Simulation summary

Compound  Symmetry  System  experiment  Theory  Remark  Volume [Å3/atom]
Ni2InCuSn4  #164  -  -  DFT (PBEsol)  -  19.4
Bi2Sb2STe5  P2/m  -  -  PET-MAD-S 1.6+D3(BJ) (machine-learned potential)  -  32.3
Lu4Co2NiZn  #166  -  -  HSE03  -  18.4
palladosilicide (Pd2Si)  -  (10-10) in-plane biaxial strain of +1%  unstrained Pd2Si (P-62m): volume 13.94 Å³/atom (diffraction)  DFT (PBEsol)  -  14.0
CdGeO3  R-3c  -  CdGeO3 (C2/c): volume 12.98 Å³/atom (diffraction)  rSCAN  -  10.4
ScNi2  #227  P = 2.5 GPa  ScNi2 (Fd-3m) at ambient pressure: volume 13.72 Å³/atom (diffraction)  PET-MAD-S 1.6 (machine-learned potential)  -  13.2
W5MoN6  P3m1  -  -  optB88-vdW  -  11.9
Ti6Nb3FeRu2  #65  [100] axis strained uniaxially by -1.5%  -  MACE-MPA-0 (machine-learned potential)  -  15.8
UPdSb2  #129  -  -  PBEsol+D3(BJ)  -  20.9
pyrochlore Bi2Sn2O7  Fd-3m  +2% uniaxial strain along [110]  -  DFT (PBEsol)  -  13.8
C12H14N4O6Zn  P-1  at 1 GPa  C12H14N4O6Zn (P-1) at ambient pressure: volume 9.92 Å³/atom (293 K, diffraction)  PET-OMAD-S+D3(BJ) (machine-learned potential)  -  8.6
Sc4CSb2  #139  -  -  HSE06 hybrid DFT  -  20.8
MgTi3N  #221  -  -  DFT-LDA  -  14.0
HfTiPd2Ge4  P4mm  -  -  HISS  -  16.1
ZrAu2Al  #194  -  -  MACE-MPA-0 (machine-learned potential)  -  18.7
C4H2N10O7  #7  -  volume 10.80 Å³/atom (173 K, diffraction)  rVV10  -  10.8
Gd2C  #166  [0001] axis strained uniaxially by -3%  -  MACE-MPA-0 (machine-learned potential)  -  23.1
CoRuNi2  Pmm2  Pmm2 order  -  PET-OMat-S (machine-learned potential)  -  11.6
Pt2ZnGe2  #164  P = 6 GPa  -  HSE06 hybrid DFT  -  16.2
CoIr2Ni3Si6  #99  -  -  MACE-MPA-0 (machine-learned potential)  -  12.4
coronene (C24H12)  -  P = 4 GPa  C24H12 (P21/c) at ambient pressure: volume 9.92 Å³/atom (diffraction)  PET-MAD-S 1.6+D3(BJ) (machine-learned potential)  doubtful: it relaxed to a cell whose proportions differ from the given one's by over 8%  8.0
Ge2Sb2Se5  #164  [1-100] axis strained uniaxially by +1%  -  rev-vdW-DF2  -  25.4
Pt2Al  #62  -  -  PET-MAD-S 1.6 (machine-learned potential)  -  14.7
C6H10Br2N2Pt  #14  P = 4 GPa  C6H10Br2N2Pt (P21/c) at ambient pressure: volume 12.18 Å³/atom (190 K, diffraction)  optB88-vdW  -  9.7